Simulation summary

LiScS2 (space group #156); vdW-DF; calculated band-gap energy: 0.65 eV
RhPt (space group #166), -3% isotropic strain within the (10-10) plane; DFT-PBEsol; cell volume per atom: 13.9 Å³/atom
Sc2AlN3 (space group #71); PET-OMAD-S (machine-learned potential); cell volume per atom: 10.3 Å³/atom
Cs3FBr2 (space group #187); DFT-PBE; cell volume per atom: 42.5 Å³/atom
HfSiSe4 (space group P-4m2); DFT-PBEsol; calculated density: 6.542 g/cm³; average nearest-neighbor distance: 2.530 Å; cell length a: 4.395 Å; unit-cell parameter c: 6.866 Å; average nearest-neighbor distance at the 4-coordinate Si site: 2.506 Å
W3MoSe8 (space group #44), -2.25% biaxial strain in (010), no Poisson relaxation; GFN1-xTB (tight binding); total energy per atom referenced to zero strain: 11.98 meV per atom; mean in-plane normal stress in the tension-positive convention: -4.704 GPa
Pb2HfTiO6 (space group #225), +1.5% isotropic strain within the (001) plane; DFT-PBEsol; total energy per atom referenced to zero strain: 6.004 meV per atom; mean in-plane normal stress in the tension-positive convention: 5.113 GPa
W2CoAg (space group #47); DFT-PBE; cell volume per atom: 14.9 Å³/atom
TaTi3Si4 (space group #47); r2SCAN+D3(BJ); heat of formation: -0.51 eV/atom
tantalum phosphide (space group #109), uniaxial ε_[100] = -2.4%, ε_⊥ = 0; DFT (r2SCAN) (remark: without LO-TO splitting); top zone-centre optical mode: 421 cm⁻¹ [experiment: unstrained TaP (I41md): highest zone-centre phonon 411 cm⁻¹ (single crystal, Raman at room temperature)]
boron arsenide, two-dimensional crystal; DFT-PBE; ionization potential: 4.97 eV
PdPtTe2 (space group #160); r2SCAN+rVV10; electronic DOS in a window of about ±0.2 eV centered on the Fermi energy: 0.463 states/eV per atom; mean magnitude of the group velocity on the Fermi surface: 8.011 10⁵ m/s
PtNi3Ge4 (space group #26), uniaxial strain ε = +3% along [100]; WC (remark: doubtful); total energy per atom referenced to zero strain: 3.050 meV per atom
TiCoGe (space group #189), +0.75% isotropic strain within the (0001) plane; DFT-PBE; magnetic moment: 0.11 μB/atom
Ba4PbSn5O15 (space group #123), strained +4.5% in shear between [100] and [001]; DFT (r2SCAN); electron effective mass: 0.22 m0
MgMn3F8 (space group #71); DFT (r2SCAN); largest atomic spin magnetic moment: 4.293 Bohr magnetons
PtNi3 (space group #47), uniaxial strain ε = +0.8% along [010]; DFT-PBEsol; longest Ni–X distance (X = first-shell neighbor): 2.683 Å; mean ε_trans: -0.279 %
SiGe (space group #51); DFT-PBE; cell volume per atom: 22.1 Å³/atom
RePdAs (space group #157), at the lattice parameters of MnPdAs; RPBE; electronic DOS in a window of about ±0.2 eV centered on the Fermi energy: 0.909 states/eV per atom
titanium aluminide (space group #187), -3% isotropic strain within the (0001) plane; DFT-PBEsol; cell volume per atom: 15.5 Å³/atom
ScCo3P2 (space group #191), strained +1.2% in shear between [1-100] and [0001]; DFT-PBE; average nearest-neighbor distance: 2.343 Å; smallest first-neighbour distance of scandium: 2.893 Å; longest Sc–X distance (X = first-shell neighbor): 3.428 Å
CoPd3Ge2 (space group Amm2); PET-OMat-S (machine-learned potential) (remark: without LO-TO splitting); top zone-centre optical mode: 223 cm⁻¹
La4Zr3O12 (space group R-3); TPSS; m_h* (harmonic average over directions): 1.170 m0
Al2PSb (space group #123); WC; electronic DOS in a window of about ±0.2 eV centered on the Fermi energy: 0.512 states/eV per atom; mean magnitude of the group velocity on the Fermi surface: 5.957 10⁵ m/s